Within PET-OMat-S (machine-learned potential), ScYN2 (space group C2/m) (C2/m configuration) is found to have an atomic volume of 13.2 Å³ per atom.
Within GFN1-xTB (tight binding), ordered AlP0.75As0.25 (space group Amm2) (uniaxially strained by +1.2% along [010]) is found to have an atomic volume of 21.5 Å³ per atom.
VLi2Se2 (space group P-4m2) was studied in MACE-MPA-0 (machine-learned potential), where its atomic volume equals 21.4 Å³ per atom.
ScGaO3 (space group P3m1) was studied in DFT (PBEsol), where its atomic volume equals 11.0 Å³ per atom.
Within DFT (PBE), ordered Ge1.5Si1.5N4 (space group R-3m) is found to have an atomic volume of 9.3 Å³ per atom.
Within PET-OMat-S (machine-learned potential), Ni3Ag3Sn2 (space group Pm) is found to have an atomic volume of 16.2 Å³ per atom.
As measured, unstrained Y2Si2O7 (C2/m) has a volume of 12.91 Å³/atom (100 K, diffraction). Within DFT (PBEsol), beta-Y2Si2O7 (-1.5% (001) biaxial strain) is found to have an atomic volume of 12.8 Å³ per atom.
Y2ScInN4 (space group P2/m) was studied in r2SCAN meta-GGA, where its atomic volume equals 13.4 Å³ per atom.
Within DFT-LDA, ordered In0.5Sc0.5N (space group P3m1) is found to have an atomic volume of 14.2 Å³ per atom.
Sn3Ni8Mn5 (space group R-3m) was studied in DFT (PBE), where its atomic volume equals 13.5 Å³ per atom.
Experiment gives Tl2Sr (P63/mmc) a volume of 30.53 Å³/atom (diffraction). Within DFT (PBEsol), Tl2Sr (space group P63/mmc) is found to have an atomic volume of 30.5 Å³ per atom.
Within WC, Hg3SeTe2 (space group I-4m2) is found to have an atomic volume of 33.6 Å³ per atom.
Within MACE-MPA-0 (machine-learned potential), Zn4Se3O (space group Cm) is found to have an atomic volume of 20.3 Å³ per atom.
Within DFT (PBE), SnSi2Ge3 (space group P3m1) (+1% (0001) biaxial strain) is found to have an atomic volume of 25.1 Å³ per atom.
ordered W0.5Mo0.5S2 (space group R3m) (-2.4% (0001) biaxial strain) was studied in MACE-MPA-0+D3(BJ) (machine-learned potential), where its atomic volume equals 17.0 Å³ per atom.
Within DFT-LDA, TiSi2C3 (space group I-4m2) (+2% (001) biaxial strain) is found to have an atomic volume of 11.2 Å³ per atom.
Fe2BiAlO6 (space group R3) was studied in MACE-MPA-0 (machine-learned potential), where its atomic volume equals 11.5 Å³ per atom.
In experiments on unstrained Cu2SnS3 (Cc), the volume is 20.11 Å³/atom (diffraction). Within DFT (PBEsol), Cu2SnS3 (space group Cc) (+1.6% biaxial strain in the (100) plane) is found to have an atomic volume of 19.9 Å³ per atom.
ordered In0.5GaAl0.5O3 (space group R3) (+1.2% (0001) biaxial strain) was studied in SevenNet-0 (machine-learned potential), where its atomic volume equals 10.6 Å³ per atom.
Within DFT-LDA, ordered Cd0.5Zn0.5S0.5Se0.5 (space group P3m1) is found to have an atomic volume of 22.6 Å³ per atom.
Zr2PbBaO6 (space group Pmm2) was studied in SevenNet-0 (machine-learned potential), where its atomic volume equals 15.4 Å³ per atom.
ordered In0.5Al0.5GaAsBi (space group Pm) was studied in DFT-LDA, where its atomic volume equals 27.5 Å³ per atom.
AlGa2As2Sb (space group Cm) was studied in DFT (PBE), where its atomic volume equals 25.7 Å³ per atom.
Within CHGNet 0.3.0 (machine-learned potential), In2PSb (space group R3m) (-0.75% uniaxial strain along [0001]) is found to have an atomic volume of 30.7 Å³ per atom.
RuNbO4 (space group Cmmm) (-0.5% (010) biaxial strain) was studied in r2SCAN meta-GGA, where its atomic volume equals 11.1 Å³ per atom.
ordered PbZr0.5Ti0.5O3 (space group P4/mbm) was studied in DFT (PBEsol), where its atomic volume equals 13.0 Å³ per atom.
Within DFT (PBEsol), AlGa2As3 (space group Imm2) (-0.8% (001) biaxial strain) is found to have an atomic volume of 22.8 Å³ per atom.
Within PET-OMat-S (machine-learned potential), SnNiAg2 (space group Pm) is found to have an atomic volume of 17.3 Å³ per atom.
Experimentally, Ir (Fm-3m) has a volume of 14.15 Å³/atom (diffraction). hexagonal close-packed Ir was studied in GFN1-xTB (tight binding), where its atomic volume equals 15.4 Å³ per atom.
Within r2SCAN meta-GGA, Na2H3CO4F (space group P21/m) (+1% biaxial strain in the (010) plane) is found to have an atomic volume of 9.7 Å³ per atom.
Sc5Ga2N7 (space group R-3m) was studied in PET-OMat-S+D3(BJ) (machine-learned potential), where its atomic volume equals 10.7 Å³ per atom.
NiTi7Si8 (space group Cm) (-0.8% (100) biaxial strain) was studied in DFT (PBEsol), where its atomic volume equals 14.1 Å³ per atom.